First-principles data

formula, space group, method, result, experimental value
Sr3V2O8, "C2, No. 5", DFT-PBEsol, volume 13.8 Å³ per atom, Sr3V2O8 (R-3m): volume 14.10 Å³/atom (diffraction)
Cu3Al, "P3m1, No. 156", r2SCAN+D4, energy of formation -0.04 eV per atom, Cu3Al (phase not stated): formation enthalpy -16.8 kcal/mol (298 K)